Simulation summary

Calculations on intermetallic In3Ga8Sn (P3m1, #156) with r²SCAN yield a volume per atom of 21.0 A^3/atom.
Calculations on Ag2SiS3 (P21/c) with r²SCAN yield a bulk modulus K of 42 GPa.
With r2SCAN+U, we obtain for Li2CrV(P2O7)2 (P1) a magnitude of the V quadrupole coupling constant of 10.1 MHz and a maximum vanadium nuclear quadrupole resonance (NQR) frequency of 2.15 MHz.
With r²SCAN, we obtain for calcium palladium boride (CaPd3B) (Cmcm, #63) a DOS at the Fermi level of 0.49 per eV per atom.
With r2SCAN+SOC, we obtain for bismuth ruthenium telluride (BiRuTe) (P21/c, #14) an energy separation of the spin-split valence bands of 0.00 meV, a VB spin-splitting coefficient α of 0.00 eV Å, a magnitude of the conduction-band spin splitting of 0.00 meV and a linear spin-splitting coefficient of the conduction band of 0.00 eV Å.
Calculations on potassium sodium plutonium oxide (KNa2Pu2O7) (Cmcm, #63) with r2SCAN shifted to the HSE06 gap yield a calculated absorption onset relative to the band gap of 0.11 eV, a direct absorption edge (α = 10 μm⁻¹) of 2.49 eV, an α_direct at λ = 589 nm of 0.00 per μm and an ideal solar cell efficiency η (thickness L = 0.5 μm, direct absorption) of 16.0 %.
With r²SCAN, we obtain for SrAu2Ga (R-3m) a ΔEf of -0.61 eV atom⁻¹.
Calculations on intermetallic Zr2Pd5Pt (Pbam, #55) with r²SCAN yield a L* value of 83, a colour parameter a* of 0.00, a CIELAB b* (+ yellow, − blue) of -3 and a chroma in the CIE L*a*b* colour space of 3.
Calculations on intermetallic CaRh2Al10 (Cmcm, #63) with r²SCAN yield a ρλ product along the least favorable axis of 39.0 ×10⁻¹⁶ Ω m².
With r2SCAN+rVV10, we obtain for C9H14N2O6 (P21, #4) an electron DOS effective mass of 13 mₑ, a CB effective density of states at 300 K of 1.2e+21 cm^-3, an energy separation between the two lowest conduction bands of 0.00 eV, an effective mass (holes) of 2.9 mₑ, a DOS effective mass m*_DOS (holes) of 3.0 mₑ and a NV (300 K) of 1.3e+20 cm^-3.
With r2SCAN shifted to the HSE06 gap, we obtain for thallium neptunium fluoride (Tl3NpF8) (Pm-3m, #221) a static refractive index n(0) of 1.85, an ε∞ of 3.44, a refractive index n (λ = 589 nm) of 1.99, a direct absorption edge (α = 1 μm⁻¹) of 2.24 eV, a calculated absorption onset relative to the band gap of 0.09 eV and a direct absorption edge (α = 10 μm⁻¹) of 2.75 eV.
Calculations on Au8In (I4/mmm) with r²SCAN yield a principal component of the electric field gradient at the indium site of 0.65 ×10²¹ V/m², an asymmetry parameter of the electric field gradient at In of 0.27, a magnitude of the In quadrupole coupling constant of 12.2 MHz and a maximum indium nuclear quadrupole resonance (NQR) frequency of 2.02 MHz.
With r2SCAN+rVV10, we obtain for C6H3KN8O9 (P-1) a n(N 2p) per atom summed over filled states of 2.5, a normalized first moment of the occupied N 2p projected density of states about the VBM of -5.54 eV, a n(H 1s) per atom summed over filled states of 0.4 and a normalized first moment of the occupied H 1s projected density of states about the VBM of -6.60 eV.
With r²SCAN, we obtain for Mg2Zn3Al (R-3m) a n(Zn 3d) per atom summed over filled states of 10, a mean energy of the filled zinc 3d states measured from the Fermi level of -8.09 eV, a n(Al 3p) per atom summed over filled states of 3.6 and a mean energy of the filled aluminum 3p states measured from the Fermi level of -3.87 eV.
Calculations on BaLaGa3O7 (Cmm2) with r²SCAN yield a n(Ba 5p) per atom summed over filled states of 5.9, a normalized first moment of the occupied Ba 5p projected density of states about the VBM of -9.82 eV, a n(La 5d) per atom summed over filled states of 1.1, a normalized first moment of the occupied La 5d projected density of states about the VBM of -1.98 eV, a n(La 4f) per atom summed over filled states of 0.2 and a normalized first moment of the occupied La 4f projected density of states about the VBM of -1.15 eV.
With r2SCAN+rVV10, we obtain for Ag2Cl6INa (P1, #1) a magnitude of the I quadrupole coupling constant of 2844 MHz and a maximum iodine nuclear quadrupole resonance (NQR) frequency of 852 MHz.
Calculations on barium scandium platinum arsenide (Ba2ScPt7As3) (I-4m2, #119) with r²SCAN yield an average Ba Bader charge of 1.31 e, an average Sc Bader charge of 1.76 e, an average Pt Bader charge of -0.59 e and an average As Bader charge of -0.08 e.
Calculations on LuOsB2 (Pnma) with r²SCAN yield a bulk modulus K of 230 GPa.
With r2SCAN+U, we obtain for F8GeNi2 (C2/m, #12) an average spin moment per Ni atom including induced moments of 2 Bohr magnetons.
Calculations on holmium osmium boride (HoOsB4) (Pbam, #55) with r²SCAN yield an imaginary part of the interband dielectric function at 3 eV of 13 and an imaginary part of the interband dielectric function at 5 eV of 12.
Calculations on barium tin phosphide (Ba4SnP4) (P42/nmc, #137) with HSE yield a calculated min. direct gap of 1.06 eV, a calculated band gap with SOC of 1.05 eV and a calculated minimum vertical band gap in the presence of SOC of 1.05 eV.
With r²SCAN, we obtain for tantalum niobium indium carbide (TaNbInC) (P-3m1, #164) a principal component of the electric field gradient at the tantalum site of 10.2 ×10²¹ V/m², an asymmetry parameter of the electric field gradient at Ta of 0.00, a magnitude of the Ta quadrupole coupling constant of 783 MHz, a maximum tantalum nuclear quadrupole resonance (NQR) frequency of 168 MHz, a principal component of the electric field gradient at the niobium site of 4.31 ×10²¹ V/m² and an asymmetry parameter of the electric field gradient at Nb of 0.00.
With r²SCAN, we obtain for F2N2Zn (P-3m1, #164) a band gap Eg neglecting spin-orbit coupling (r2SCAN) of 5.57 eV.
Calculations on zinc tungsten molybdenum nitride (Zn2WMoN4) (P-6m2, #187) with r²SCAN yield an ab-plane effective electron mass of 0.60 mₑ and an electron effective mass along [001] of 0.42 mₑ.
With HSE, we obtain for FrCoVF6 (C2/m) a calculated min. direct gap of 3.42 eV and a calculated band gap with SOC of 3.42 eV.
With r²SCAN, we obtain for rhodium copper boride (Rh2CuB) (Cmcm, #63) a stiffness coefficient c11 of 294 GPa, a stiffness coefficient c12 of 194 GPa, a stiffness coefficient c13 of 173 GPa, a stiffness coefficient c22 of 265 GPa, a stiffness coefficient c23 of 180 GPa and a stiffness coefficient c33 of 429 GPa.
With r2SCAN+rVV10, we obtain for samarium titanium antimonide (Sm3TiSb5) (P63/mcm, #193) a volume per atom of 25.8 A^3/atom. Experiment gives it a volume of 25.49 Å³/atom (295 K, diffraction).
Calculations on intermetallic SrIrSn2 (Cmcm, #63) with r²SCAN yield a principal component of the electric field gradient at the strontium site of -6.99 ×10²¹ V/m², an asymmetry parameter of the electric field gradient at Sr of 0.79, a magnitude of the Sr quadrupole coupling constant of 51.6 MHz, a maximum strontium nuclear quadrupole resonance (NQR) frequency of 8.14 MHz, a principal component of the electric field gradient at the tin site of 14.5 ×10²¹ V/m² and an asymmetry parameter of the electric field gradient at Sn of 0.30.
With r²SCAN, we obtain for AuMg2PtSc2Zn2 (P-4m2, #115) a DOS at the Fermi level of 0.50 per eV per atom.
Calculations on Ti6Ir5Pt (C2/m) with r²SCAN yield a density of states at the Fermi level with spin-orbit coupling of 0.61 per eV per atom and a cohesive energy with SOC of 6.35 eV atom⁻¹.
With r²SCAN, we obtain for intermetallic Hf2Ir3Zn2 (C2/m, #12) an average Hf Bader charge of 1.82 e, an average Ir Bader charge of -1.36 e and an average Zn Bader charge of 0.22 e.
Calculations on silver iron sulfide (AgFeS2) (I-42d, #122) with r2SCAN shifted to the HSE06 gap yield a refractive index for 589 nm light polarised normal to the c axis of 4.14 and a refractive index nc at 589 nm of 4.37.